Calculated properties

- ScMnPt2 in P4/mmm, -2.4% biaxial strain in the (001) plane: PBEsol average volume per atom 15.0 A^3/atom
- HfTiPd2Ni2Al2 in Pmn2_1, (001) in-plane biaxial strain of +2%: PBEsol average volume per atom 14.5 A^3/atom
- Sc3Ir2Hg3 in P-62m: vdW-DF-cx average volume per atom 19.0 A^3/atom
- ZrCrIr6 in P4/mmm: PBEsol average volume per atom 14.4 A^3/atom
- CoAgCu3 in R3m, (0001) in-plane biaxial strain of -1%: MACE-MPA-0 (machine-learned potential) average volume per atom 13.0 A^3/atom
- C28H22O2S4 in P21/c, at 4 GPa: r2SCAN+D3(BJ) average volume per atom 8.9 A^3/atom [measured: C28H22O2S4 (P21/c) at ambient pressure: volume 10.96 Å³/atom (173 K, diffraction)]
- NbW5Mo in Fmm2: r2SCAN average volume per atom 16.1 A^3/atom
- cyclohexaselenium (elemental selenium), pressurized to 4.5 GPa: vdW-DF3-opt2 average volume per atom 22.3 A^3/atom [measured: Se (R-3) at ambient pressure: volume 27.51 Å³/atom (diffraction)]
- CsPbCO3H in P-6m2, pressurized to 3 GPa: r2SCAN average volume per atom 16.9 A^3/atom
- Fe2Co5Ni5 in C2/m: EAM (force field) average volume per atom 11.1 A^3/atom
- Ti6In2N in P-3m1, pressurized to 1.5 GPa: r2SCAN+SOC average volume per atom 16.0 A^3/atom
- Al3Y3AgCuZn in P-6: PET-MAD-S 1.6 (machine-learned potential) average volume per atom 20.3 A^3/atom
- ordered Ba0.25Sr0.75O in Cmmm: r2SCAN average volume per atom 18.3 A^3/atom
- PtNi2CuAl4 in P4mm: MACE-MPA-0 (machine-learned potential) average volume per atom 12.9 A^3/atom
- Sn6H16O4P2 in P-1, (100) in-plane biaxial strain of +1.5%: HSE06+D3 average volume per atom 16.6 A^3/atom
- Co6Li2CdSi3 in Cmmm: PBEsol average volume per atom 11.2 A^3/atom
- Ba5As2OSe in P4/mmm: PBEsol average volume per atom 33.4 A^3/atom
- TiWAl6 in C2/m, +0.5% uniaxial strain along [100]: r2SCAN average volume per atom 15.2 A^3/atom
- A7 P in R-3m, -2% biaxial strain in the (0001) plane: rev-vdW-DF2 average volume per atom 15.9 A^3/atom [measured: unstrained P (Cmce): volume 19.03 Å³/atom (293 K, diffraction)]
- PtAu4Mg4 in I4/mmm: EAM (force field) (remark: doubtful: it relaxed to a cell whose proportions differ from the given one's by over 8%) average volume per atom 18.3 A^3/atom
- Mg2SiO4 in P-3m1, -2.25% uniaxial strain along [1-100]: rigid-ion Morse (force field) average volume per atom 10.7 A^3/atom [measured: unstrained Mg2SiO4 (Pnma): volume 10.37 Å³/atom (diffraction)]
- Cu2Sb-type MnAlGe in P4/nmm, +1% uniaxial strain along [100]: HSE06 (remark: doubtful) average volume per atom 16.7 A^3/atom [measured: unstrained MnAlGe (P4/nmm): volume 15.15 Å³/atom (diffraction)]
- LiYTi2O6 in R3: SevenNet-l3i5 (machine-learned potential) average volume per atom 11.3 A^3/atom
- CdInSbS in R3m: PBEsol average volume per atom 29.8 A^3/atom
- NbRu2Al3 in P4/mmm: PET-OMat-S (machine-learned potential) average volume per atom 14.7 A^3/atom
- Al6O in R-3m: LDA average volume per atom 20.7 A^3/atom
- Pb2SnZnS4 in Pm, pressurized to 8 GPa: HSE06 average volume per atom 23.0 A^3/atom
- InAl3Sb2As2 in R3m, -0.75% biaxial strain in the (0001) plane: MACE-MPA-0 (machine-learned potential) average volume per atom 27.5 A^3/atom
- Mn3FePt4 in P2/m: PET-OMat-S (machine-learned potential) average volume per atom 14.7 A^3/atom
- Hf2ZrTiO8 in Pm, [001] axis strained uniaxially by +2%: PBEsol average volume per atom 19.6 A^3/atom
- HgZnSeTe in C2, P1 order with 50% unlike pairs: r2SCAN average volume per atom 28.8 A^3/atom
- C6H12N2S4 in P-1, pressurized to 2 GPa: HSE06+D3(BJ) average volume per atom 9.5 A^3/atom